Crystal	Symmetry	Case	Functional	Remark	Result	observed
inverse spinel magnesium thioindate	Imma, No. 74	-	vdW-DF3-opt2	in the model cell's axes, which needn't be the real crystal's	elastic stiffness coefficient c$_{11}$ 119 GPa; elastic stiffness coefficient c$_{12}$ 35.8 GPa; elastic stiffness coefficient c$_{13}$ 60.8 GPa; elastic stiffness coefficient c$_{33}$ 88.2 GPa; elastic stiffness coefficient c$_{44}$ 37.9 GPa; elastic stiffness coefficient c$_{66}$ 13.7 GPa	-
dipotassium chromate	Pnma, No. 62	-	B3LYP	the highest polar mode's	TO phonon frequency at Γ 963 cm⁻¹	-
cesium copper zirconium sulfide (CsCuZrS$_3$)	Cmcm, No. 63	-	DFT (PBE)	-	unit-cell parameter a 3.802 Å; b 15.650 Å; unit-cell parameter c 9.869 Å	a = 3.781 Å (single crystal, 293 K, single-crystal X-ray diffraction, on the paper's own axes)
orthorhombic cesium sulphate	-	-	BEEF-vdW	-	calculated VBM–CBM gap 5.07 eV	-
matlockite-type SrClF	P4/nmm	-	DFT (PBE)	-	elastic stiffness coefficient c$_{33}$ 64.1 GPa; elastic stiffness coefficient c$_{44}$ 23.8 GPa; elastic stiffness coefficient c$_{66}$ 25.6 GPa	C33 76.8 GPa (ultrasonic and Brillouin scattering), C44 28.7 GPa (ultrasonic and Brillouin scattering), C66 31.5 GPa (ultrasonic and Brillouin scattering)
titanium germanide (Ti$_5$Ge$_3$)	P6$_3$/mcm, No. 193	-	vdW-DF-cx	-	unit-cell parameter a 7.509 Å; unit-cell parameter c 5.152 Å	a = 7.54, c = 5.22 Å (D8_8)
orthorhombic ZnCs2Ge3Te8	P2_12_12_1	-	optB86b-vdW	-	unit-cell parameter a 8.167 Å; b 13.029 Å; unit-cell parameter c 18.829 Å	a = 8.134, b = 13.114, c = 18.826 Å (293 K, diffraction, on the paper's own axes)
Bi2Ga4O9	Pbam	-	AM05	-	unit-cell parameter a 7.957 Å; b 8.368 Å; unit-cell parameter c 5.937 Å	a = 7.934, b = 8.301, c = 5.903 Å (four-circle X-ray diffraction, on the paper's own axes)
Li$_2$WO$_6$Te	P2$_1$/c, No. 14	-	r2SCAN, corrected for spin-orbit coupling	-	calculated lowest direct bandgap 3.93 eV	-
iodargyrite (silver monoiodide)	-	-	hybrid DFT (HSE06)	-	volume 36.3 Å3/atom	volume 34.03 Å³/atom (diffraction)
3C-carborundum	-	-	rev-vdW-DF2	-	elastic stiffness coefficient c$_{33}$ 385 GPa; elastic stiffness coefficient c$_{44}$ 243 GPa; elastic stiffness coefficient c$_{66}$ 243 GPa	C44 256 GPa (β, single crystal, 298 K)
nickel orthovanadate	Cmce, No. 64	-	revPBE	-	net spin moment 0.15 μ_B/atom	-
Rb3Nb2AsSe11	Cc	-	revTPSS	-	enthalpy of formation -0.79 eV/atom	-
rock-salt NaF	Fm-3m	on the r2SCAN structure	QSGW with the vertex	-	calculated VBM–CBM gap 13.07 eV	band gap 11.6 eV (NaCl structure)
chalcopyrite cadmium silicon diphosphide	-	-	DFT (PBE)	-	enthalpy of formation -0.23 eV/atom	formation enthalpy -108.8 kJ/mol
CsCl-type caesium bromide	-	-	BLYP	-	G (polycrystalline average) 4.50 GPa; tensile modulus (isotropic) 11.7 GPa; isotropic Poisson's ratio 0.306; elastic stiffness coefficient c$_{11}$ 23.7 GPa; elastic stiffness coefficient c$_{12}$ 3.3 GPa; elastic stiffness coefficient c$_{13}$ 3.3 GPa	shear modulus 8.8 GPa, Young's modulus 22.39 GPa (CsCl structure, polycrystal, 298 K, Voigt-Reuss-Hill average of single-crystal constants, from single-crystal elastic constants), Poisson's ratio 0.27, C11 30.63 GPa (CsCl type, single crystal, 298 K, adiabatic), C12 8.4 GPa (CsCl type, single crystal, 298 K)